Computed values

Formula	Space group	Theory	Result	observed
moissanite-6H (SiC)	-	PET-OMAD-S (machine-learned potential)	V/N 10.3 Å3/atom	volume 10.36 Å³/atom (6-layer polytype, diffraction)
ordered ZnS0.5Se0.5	P-4m2	DFT-PBEsol	c33 98.01 GPa; c44 43.09 GPa; Hill-averaged Poisson ratio 0.311; polycrystalline longitudinal sound velocity 4.853 km s⁻¹; aggregate shear-wave velocity V_S 2.542 km s⁻¹; elastic Debye temperature θ_D 308.3 K	-